Formula, Space group, System, Functional, Result, expt.
hexagonal BaSn3O4 (21-30), P-62c, "Sn (out of Sn2O2) termination above Sn, 2 O, Sn (out of BaSnO), 2 O, 2 Sn (out of Sn2O2), Sn and BaO, from the bulk band edges", r2SCAN, ionization potential 5.06 eV, -
orthorhombic LaAuO3, Pbcm, -, r2SCAN, volume 15.1 Å³/atom, volume 15.02 Å³/atom (diffraction)